According to a learned potential, on slabs that it relaxed and DFT didn't, NdB3O6 (neodymium metaborate) (C2/c, No. 15) has a ⟨γ⟩_Wulff (MLIP-relaxed slabs, not DFT-relaxed) of 0.84 J/m^2, a fractional contribution of the dominant facet family to the Wulff surface area, using MLFF-relaxed rather than DFT-relaxed slabs of 31 %, a flatness of the Wulff construction from slabs optimized with a machine-learned interatomic potential and not with DFT of 1.25, an equilibrium crystal shape (ECS) elongation from MLFF-relaxed slabs without DFT relaxation of 1.45 and an ECS sphericity from MLFF-relaxed slabs without DFT relaxation of 0.86.
According to DFT (LDA), NaLi4 (I4/mmm) has a cell volume per atom of 22 Å³/atom.
According to r2SCAN+rVV10, a (001)-oriented surface of Y2H3S (P4/nmm, No. 129) has a γ_surf of 0.6 J/m^2.
According to our DFT code (PBE), the Ir Σ5(310) GB with Sc has an energy of segregation of -1.42 eV per solute, an embrittling energy of -0.360 eV per solute, a segregation energy of the least favorably bound solute of -1.42 eV and a GB expansion of 1.06 angstrom.
At the DFT (r2SCAN) level, Sr2Ca3Pd2Pb (I-42m) shows a calculated VBM–CBM gap of 0.0 eV.
According to r2SCAN+rVV10, LiAgO2 (C2/m, No. 12) has a magnetic moment per atom of 0.0 Bohr magnetons per atom.
At the HSE06+D3 level, InOBr (indium oxybromide) (Pmmn, No. 59) shows a magnetic moment per atom of 0.0 Bohr magnetons per atom.
According to VASP (PBEsol), ZnTe with 32% MgTe, doped with 10^17.3 cm⁻³ Na, grown at 600 °C with anion share 1 has a log10 of the p-type carrier density in 1/cm³ of 17.51.
According to DFT (r2SCAN), B2 HfCo (Pm-3m) has an E_form of -0.4 eV/atom. When it is measured, the formation enthalpy is -85.6 kJ/mol, or -0.4436 eV/atom (298 K, direct synthesis calorimetry).
According to DFT (r2SCAN), RbBr2F (P-6m2, No. 187) has a ρ_calc of 3.09 g/cc and a formation energy ΔEcp relative to the most competing phases of 25 meV/atom.
According to DFT (r2SCAN), Zr2SiAs3 (Pmc21, No. 26) has an E_form of -0.9 eV/atom.
At the DFT (r2SCAN) level, Ca3Sc2O6 (C2/m, No. 12) shows an E_form of -3.5 eV/atom.
At the r2SCAN+rVV10 level, the (010) surface of BaYb3Si5 (Cmcm) shows a γ_surf of 0.2 J/m^2.
According to DFT (r2SCAN), a (11-23)-oriented surface of sapphire (alumina) has a γ_surf of 2.2 J/m^2. When Al2O3 (R-3c) is measured, the mean surface energy is 1 J/m² (from equilibrium with liquid nickel, sessile drop).
At the DFT (PBE) level, LaZr2Mo6 (P-3m1, No. 164) shows a cell volume per atom of 19 Å³/atom.
At the HSE (33% exact exchange) defect energies in mass action level, GaAs, doped with 10^19.91 cm⁻³ Zn, grown at 900 °C with anion share 0.6 and 10^−3 bar of hydrogen, annealed at 350 °C shows a log10 of the p-type carrier density in 1/cm³ of 19.91, a base-10 logarithm of the compensating charge per cubic centimeter of 17 and a μ − μ_sat of -0.126 eV.